DFT results

formula  space group  system  theory  remark  result  expt.
lonsdaleite (C)  P63/mmc  (10-10) surface, 4.3 Å film, hydrogen-capped  PET-MAD-S 1.6 (machine-learned potential)  -  surface energy relative to the bulk and H2 molecules -0.642 J/m²  -
In2Ga2PAs3  R3m  (11-20) slab, 4.1 Å film  LDA  -  ionization energy 5.4 eV  -
YCoGa5  P4/mmm  neutral Co vacancy, 28-atom cell  PBE  -  density of states within about 0.4 eV of the Fermi level 0.394 states/eV per atom  -
rock salt lead selenide  Fm-3m  (110) slab, 8.6 Å film  PBE+SOC  -  ionization energy 4.5 eV  -
SrCeO3 (strontium cerate)  P3m1  -  PBE+D3  -  volume 15 Å³ per atom  -
CdZn2Se3  P3m1  Cu substituting for Cd (CuCd) (site 2 of 2), 1 in 6  r²SCAN  doubtful: the moment doesn't fit the electron count, so bands are partly filled on this k-mesh  calculated widest gap near the Fermi level 1.109 eV; calculated gap between filled and empty levels 0.000 eV  -
HfWN2  P3  -  PBE  -  lattice constant a 5.253 Å; lattice constant c 5.856 Å  -
Si2GeSn  P3m1  Bi substituting for Ge (BiGe), 1 in 9  r²SCAN  -  density of states within about 0.4 eV of the Fermi level 0.154 states/eV per atom  -
GeSe2 (germanium diselenide)  I-42d  neutral Se vacancy (VSe), 24-atom cell  HSE06@PBE  -  calculated widest gap near the Fermi level 1.773 eV; calculated gap between filled and empty levels 1.773 eV  undoped GeSe2 (amorphous): optical gap = 2.2 eV (optical absorption)
24H-CdI2  P3m1  sheet, 3 layers  PBE+D3(BJ)  -  calculated smallest direct gap 2.466 eV  CdI2 (P63mc): smallest direct gap = 3.8 eV (at an unstated temperature, by optical reflectivity, on a single crystal)
ZnCdGeSiO6  R3  -  PBE+D3  -  calculated widest gap near the Fermi level 2.475 eV; calculated gap between filled and empty levels 2.475 eV  -
LaSn2Pb  P4/mmm  -  PET-OMat-S (machine-learned potential)  -  volume 29 Å³ per atom  -
ZrPtSi  F-43m  (110) slab, 10.8 Å film  PBE  -  ionization energy 3.9 eV  -
BaSr2Ti3O9  P-3m1  Sc substituting for Ti (ScTi) (site 2 of 2), 1 in 6  r²SCAN+rVV10  -  substitution energy 1.7 eV  -
TaNb2CN2  Immm  (010) slab, 8.8 Å film  PBE  -  work function 3.4 eV  -
TiTaNb4N6  P3m1  C substituting for N (CN) (site 1 of 6), 5.56% C  PBE  -  density of states within about 0.4 eV of the Fermi level 0.323 states/eV per atom  -